First-principles data

| Formula | Space group | System | measured | Functional | Remark | Result |
|---|---|---|---|---|---|---|
| Pb2CuIn | P4/mmm | - | - | PBEsol | - | lowest Γ-point phonon frequency excluding acoustic modes (imaginary reported as negative) -41.46 cm^-1 |
| Sn3GeO8 | C2/m | +1% biaxial strain in the (001) plane | - | PBEsol | - | atomic volume 11.6 Å³/atom |
| HfPtS4 | P2/m | +1.5% (100) biaxial strain | - | MS2 | - | electron effective mass 0.46 m₀ |
| Y3Si6N11 | P4bm | +1.5% biaxial strain in the (001) plane | - | PBEsol | - | atomic volume 12.1 Å³/atom |
| alpha′-CoFe | - | - | saturation moment per atom 2.4 μB (nearly complete atomic order) | PBE | - | magnetization M 2.25 Bohr magnetons per atom |
| Ba3Al2Sn2 | Immm | +2.4% biaxial strain in the (001) plane | Ba3Al2Sn2 (Immm): a = 4.594, b = 5.23, c = 20.634 Å (diffraction, on the paper's own axes) | r²SCAN | - | a-axis lattice constant 4.722 Å; unit-cell edge length b 5.406 Å; unit cell dimension c 20.43 Å; calculated density 4.479 g/cc; mean NN distance 3.109 Å; shortest Al nearest-neighbour distance 2.538 Å |
| Si3GeSn2 | Imm2 | +3% [010] uniaxial strain, lateral dimensions fixed | - | GFN1-xTB (tight binding) | - | strain energy Es 7.911 meV per atom; axial stress under uniaxial loading (tensile positive) 3.161 GPa |
| YTaTe4 | P-6m2 | at 1.5 GPa | - | PBE | - | near-Fermi-level density of states (DOS, window half-width ≈ 0.2 eV) 0.936 states/eV per atom |
| Ti2ZrMoSi4 | Pm | -1% [001] uniaxial strain | - | PET-OMAD-S (machine-learned potential) | - | strain energy Es 0.806 meV per atom; axial stress under uniaxial loading (tensile positive) -1.695 GPa |
| Au2Ni3In2 | Cm | - | - | LDA | - | heat of formation 0.00 eV per atom |
| Pt3NiGeSi3 | Pm | +2% [001] uniaxial strain | - | r2SCAN+rVV10 | - | near-Fermi-level density of states (DOS, window half-width ≈ 0.2 eV) 0.290 states/eV per atom |
| AlB2N3 | Cmc21 | -1.6% (010) biaxial strain | - | r²SCAN | - | longest B–neighbour distance in the first coordination sphere 1.620 Å; strain perpendicular to the (010) plane 0.778 % |
| WS3 | Imma | -1% (010) biaxial strain | - | PBEsol | - | longest W–neighbour distance in the first coordination sphere 2.347 Å; strain perpendicular to the (010) plane 0.582 % |
| AgAlSn | I4mm | on the lattice of AgInSn | - | PBE | doubtful | near-Fermi-level density of states (DOS, window half-width ≈ 0.2 eV) 0.443 states/eV per atom; average Fermi velocity 10.44 10⁵ m/s |
| ZnGeN2 | P-6m2 | - | - | LDA | - | average Fermi velocity 3.781 10⁵ m/s |
| Hf2SnS3Se3 | - | nanosheet, -1.5% in-plane biaxial strain | - | PBE | - | calculated lowest direct band-gap energy E_dir 0.888 eV |
| ordered Ga0.25Al0.75As0.25Sb0.75 | Cm | - | - | PBEsol | - | calculated density 4.459 g/cc; mean NN distance 2.567 Å; a-axis lattice constant 14.15 Å; unit-cell edge length b 4.269 Å; unit cell dimension c 7.398 Å; cell angle beta (conventional cell) 100.1 degrees |
| Pb2SnTiO6 | Fm-3m | - | - | r²SCAN | doubtful: it includes the strain energy of another functional's geometry | heat of formation -2.03 eV per atom |
| Hf3Nb3CrN7 | Cm | - | - | SevenNet-0 (machine-learned potential) | - | lowest Γ-point phonon frequency excluding acoustic modes (imaginary reported as negative) 62.84 cm^-1 |
| AcN | P63mc | -0.75% (0001) biaxial strain | - | PBEsol | - | near-Fermi-level density of states (DOS, window half-width ≈ 0.2 eV) 0.077 states/eV per atom |
| α-Sn | Fd-3m | - | C11 69 GPa (cubic, single crystal), C12 29.3 GPa (gray tin, 300 K), C44 36.2 GPa (semiconducting form); Sn (I41/amd): shear modulus 19 GPa (single crystal); Sn (tetragonal, I41/amd): Poisson's ratio 0.33 (298 K); Sn (β (tetragonal), I41/amd): Young's modulus 44 GPa | GFN1-xTB (tight binding) | - | Hill-averaged shear modulus GH 16.06 GPa; Young's modulus E in the Hill approximation 44.16 GPa; elastic stiffness constant C11 74.84 GPa; elastic stiffness constant C12 50.69 GPa; elastic stiffness constant C44 19.44 GPa; Poisson's ratio (Voigt–Reuss–Hill average) 0.375 |
| ordered KI0.75Cl0.25 | Pm-3m | - | - | PET-MAD-S 1.6+D3(BJ) (machine-learned potential) | - | speed of sound (longitudinal, polycrystalline) 2.924 km s⁻¹; vt (polycrystal) 1.671 km s⁻¹; Debye temperature (elastic) 161.4 K |
| hcp Mg | - | - | - | r²SCAN | - | lowest Γ-point phonon frequency excluding acoustic modes (imaginary reported as negative) 134.7 cm^-1 |
| ordered AlP0.2As0.8 | R3m | +0.5% (0001) biaxial strain | - | PET-OMat-S (machine-learned potential) | - | atomic volume 23.2 Å³/atom |